DFT (LDA) run on MoNi3 in P63/mmc finished: volume = 11.2 Å³ per atom [measured: MoNi3 (Pmmn): volume 11.90 Å³/atom (diffraction)]